First-principles data

Nb2TiMo in Fm-3m; PBEsol; Debye characteristic temperature from elastic data 285.1 K [measured: Nb2TiMo (alloy, Im-3m): Debye temperature 322 K (calorimetric, T^3 term of low-temperature heat capacity)]
HfSrF6 in Fm-3m; B3LYP; computed lowest direct bandgap 9.468 eV
Cr2TiSiC4 in P3m1; SevenNet-0 (machine-learned potential) (remark: doubtful: it relaxed to a cell whose proportions differ from the given one's by over 8%); elastic tensor component C44 21.54 GPa; Poisson's ratio (Voigt–Reuss–Hill average) 0.433; vL (polycrystal) 7.805 km/s; polycrystalline transverse sound velocity 2.675 km/s; Debye characteristic temperature from elastic data 410.2 K
B4N3P in Cm, -1.5% biaxial strain in the (001) plane; evGW0@r2SCAN; computed energy band gap 1.72 eV
Zn3PbSe4 in R3m; SCAN; average electron effective mass 0.64 m₀
Ga2MgSiN4 in I-42m, -3% (001) biaxial strain; r²SCAN; mean atomic volume 10.7 Å³/atom
ordered In0.5Al0.5N in R-3m, +1.6% biaxial strain parallel to (11-20), zero out-of-plane strain; LDA; strain energy 8.831 meV atom⁻¹; average in-plane stress (tensile positive) 8.218 GPa
SrBaPH in P63mc; rev-vdW-DF2 (remark: without LO-TO splitting); highest phonon wavenumber at q = 0 (without LO–TO splitting) 885 1/cm
NbLaBa2O6 in C2/m, +1% axial strain in the [010] direction; PBEsol; lowest optical-branch frequency at the BZ center (negative for an imaginary mode) 55.32 1/cm; mean electronic dielectric constant ε∞ 4.932; directionally averaged long-wavelength refractive index 2.221
HfTi2V6Mn3 in Immm; BEEF-vdW; density of states within about 0.4 eV of the Fermi energy 1.055 states/eV per atom
Ga2TeS4 in C2/m; HSE06+D3; computed energy band gap 2.33 eV
chalcopyrite cadmium germanium arsenide, applied [001]–[110] shear of +3.6%; PBEsol; strain energy 3.877 meV atom⁻¹; τ_shear 1.385 GPa
Ta2ZrNbN4 in Pmm2; r²SCAN; density of states within about 0.2 eV of the Fermi energy 0.332 states/eV per atom
SrBaRbO6Cl in R3m; r²SCAN; lowest optical-branch frequency at the BZ center (negative for an imaginary mode) 113.4 1/cm; mean electronic dielectric constant ε∞ 3.293; directionally averaged long-wavelength refractive index 1.815
BiAg5Ba2S6 in C2/m; rev-vdW-DF2; average electron effective mass 0.57 m₀
Ga4SrO7 in C2/c; N12-SX; computed lowest direct bandgap 4.611 eV
Zr3In2Ga in P4/mmm; OFR2; density of states within about 0.2 eV of the Fermi energy 0.657 states/eV per atom
CdCo2P2 in I4/mmm; HSE06; density of states within about 0.2 eV of the Fermi energy 0.292 states/eV per atom; GH 60.49 GPa; Hill-averaged Young's modulus 163.1 GPa; elastic tensor component C11 262.3 GPa; elastic tensor component C12 126.3 GPa; elastic tensor component C13 137.4 GPa
trigonal silver fulminate (AgNCO) in R-3, at 4 GPa; r²SCAN; unit-cell parameter a 14.69 Å; c 5.629 Å; theoretical density 4.260 g/cm^3; mean distance to the closest neighbouring atom 1.427 Å; min. N–1NN distance 1.170 Å; change in cell volume -11.68 % [measured: AgNCO (trigonal, R-3) at ambient pressure: a = 15.427, c = 5.726 Å (single crystal, X-ray diffraction), density 3.796 g/cm³ (single crystal, X-ray density, X-ray diffraction)]
AlPtTi6 in Pm-3; HSE12s (remark: without LO-TO splitting); highest phonon wavenumber at q = 0 (without LO–TO splitting) 354 1/cm
Al3GaN3P in Amm2, uniaxial ε_[010] = -1.5%, ε⊥ = 0; r2SCANh; computed lowest direct bandgap 0.575 eV
TeSe3O8 in Ama2; HSE06+D3(BJ); computed energy band gap 4.66 eV
Pt5Mn in Cmmm; r2SCAN+rVV10; mean atomic volume 14.9 Å³/atom
W3Nb in P42/mmc; r²SCAN; mean atomic volume 16.6 Å³/atom
niobium iron antimonide in F-43m, -1% (001) biaxial strain; GLLB-SC; computed energy band gap 1.21 eV [measured: unstrained NbFeSb (F-43m): band gap 0.41 eV (room-temperature FTIR reflectance)]
Cl3F in Cmc21, at 4 gigapascals; PBEsol+D3; lowest optical-branch frequency at the BZ center (negative for an imaginary mode) -42.14 1/cm
ZrAuGa in F-43m; r2SCAN-L; ΔHf -0.53 eV atom⁻¹
Rh2Zn4GeSi in P-6m2; MACE-MPA-0 (machine-learned potential); GH 43.41 GPa; Hill-averaged Young's modulus 117.2 GPa; elastic tensor component C11 215.5 GPa; elastic tensor component C12 149.8 GPa; elastic tensor component C13 70.15 GPa; elastic tensor component C33 185.6 GPa
CuNiH3 in Pm-3m; PET-OMat-S (machine-learned potential); GH 44.67 GPa; Hill-averaged Young's modulus 120.8 GPa; elastic tensor component C11 245.9 GPa; elastic tensor component C12 81.89 GPa; elastic tensor component C44 29.01 GPa; Poisson's ratio (Voigt–Reuss–Hill average) 0.352
PbThRb2SeS3 in Pm; r²SCAN; lowest optical-branch frequency at the BZ center (negative for an imaginary mode) 38.21 1/cm; mean electronic dielectric constant ε∞ 5.106; directionally averaged long-wavelength refractive index 2.260
Cu2Te2Se in C2/m, using the Ag2Te2Se cell parameters; LDA; density of states within about 0.2 eV of the Fermi energy 0.682 states/eV per atom
MnZrSr2O6 in Fm-3m; PBEsol (remark: not the ground state; without LO-TO splitting); highest phonon wavenumber at q = 0 (without LO–TO splitting) 825 1/cm